First-principles data

compound	symmetry	functional	volume per atom [A^3/atom]	lab value
Ca2Pd3CuAl4	P-4m2, tetragonal	DFT-r2SCAN	18.7	-
TaTe5	Cmcm, orthorhombic	r²SCAN+rVV10	31.5	-
Nb14WFe	P4/mmm, tetragonal	DFT-r2SCAN	17.4	-
CaZrNbIr2	I-4m2, tetragonal	DFT-r2SCAN	21.4	-
CsCu2PtCl8	R-3	r²SCAN+U+rVV10	24.5	-
Mg3InTe4	I-42m	r²SCAN+rVV10	35.2	-
Pd2ZnAl	P4/mmm, tetragonal	DFT-r2SCAN	14.1	-
NaTlTeBr6	P-31c, trigonal	r²SCAN+rVV10	34.9	-
Hf2PtGa2	P4/mbm, tetragonal	DFT-r2SCAN	17.3	-
Sc5HfSb6	C2/m, monoclinic	r²SCAN+rVV10	24.9	-
Cs2NaPu3O12	R-3m, rhombohedral	DFT-r2SCAN	18.2	-
Ba2MgGa3Ge4	P-4m2, tetragonal	DFT-r2SCAN	23.4	-
Lu4C7	P2_1/c, monoclinic	DFT-r2SCAN	13.3	-
La4CoSi	P-1, triclinic	DFT-r2SCAN	29.4	-
MnAlF5	Cmcm, orthorhombic	r²SCAN+U	12.1	volume 12.03 Å³/atom (diffraction)
NbMnB2	Pnma	DFT-r2SCAN	9.9	-